Calculated properties

Q: What does DFT (r2SCAN) give for Ba3 Bi2 O14 V3 in #2?
A: The computed band gap is 0.50 eV.

Q: What does hybrid DFT (HSE06) give for YSb3S6 in P21/m?
A: The computed band gap is 1.52 eV.

Q: What does hybrid DFT (HSE06) give for Cd3 Mn1 Te4 in #25?
A: The computed band gap is 1.93 eV.

Task: estimate the DFT (r2SCAN) result for ordered Sc0.5Al0.5N in #26.
Answer: computed band gap 3.42 eV

Task: estimate the r2SCANh result for Pb2Cd3O7 in Cmc21.
Answer: computed band gap 0.77 eV

Q: What does DFT (r2SCAN) give for La2Pd3Al2 in Cmcm?
A: The computed band gap is 0.00 eV.

Q: What does hybrid DFT (HSE06) give for Ga2SbP in I-42d?
A: The computed band gap is 1.60 eV.

Experiment gives Cd0.25Zn0.75Se (alloy, F-43m) a band gap of 2.46 eV (film, 15 K, photoluminescence).
Task: estimate the hybrid DFT (HSE06) result for ordered Cd0.25Zn0.75Se in #121.
Answer: computed band gap 2.10 eV

Q: What does hybrid DFT (HSE06) give for Am1 Ba2 Hf1 O6 in #123?
A: The computed band gap is 2.50 eV.

Task: estimate the G0W0 with spin-orbit coupling result for Nb2As4O11 in P-1.
Answer: computed band gap 4.67 eV

Q: What does hybrid DFT (HSE06) give for Ca1 O6 V2 in #12?
A: The computed band gap is 4.51 eV.

Q: What does r2SCAN+rVV10 give for MgInAlS4 in P4122?
A: The computed band gap is 2.18 eV.

Task: estimate the r2SCAN+rVV10 result for Ag1 Ba1 Se3 Y1 in #63.
Answer: computed band gap 1.61 eV

Q: What does DFT (r2SCAN) give for Ge1 Mg1 O6 Te1 in #102?
A: The computed band gap is 1.96 eV.

Task: estimate the DFT (r2SCAN) result for Bi6 O12 Zr1 in #148.
Answer: computed band gap 0.00 eV

Task: estimate the r2SCAN+rVV10 result for In1 O1 in #139.
Answer: computed band gap 1.13 eV

Q: What does G0W0 with spin-orbit coupling give for Bi2 O1 Te2 in #129?
A: The computed band gap is 0.53 eV.

Experiment gives Bi2Te1.5S1.5 (alloy, R-3m) a band gap of 0.2 eV (ARPES at 10-80 K).
Q: What does hybrid DFT (HSE06) give for ordered Bi2Te1.5S1.5 in #160 (remark: without spin-orbit coupling)?
A: The computed band gap is 0.75 eV.

Q: What does G0W0 with spin-orbit coupling give for S2 Tl1 Y1 in #166?
A: The computed band gap is 2.41 eV.

Q: What does hybrid DFT (HSE06) give for Ni1 O6 Sr1 Te1 in #149?
A: The computed band gap is 3.25 eV.

Task: estimate the DFT (r2SCAN) result for Ca2FeO3Br in P4/nmm.
Answer: computed band gap 1.93 eV

Q: What does DFT (r2SCAN) give for Pd2In in Pnma?
A: The computed band gap is 0.00 eV.

Q: What does hybrid DFT (HSE06) give for Cu1 In1 Mg1 Te3 in #20?
A: The computed band gap is 1.52 eV.

Q: What does hybrid DFT (HSE06) give for Cu2 Mg1 S2 Se2 Si1 in #5?
A: The computed band gap is 2.50 eV.